Calculated properties

A15 PtNb3 / GGA-PBEsol / V/N 16.8 A^3/atom; vs experiment: volume 17.16 Å³/atom (diffraction)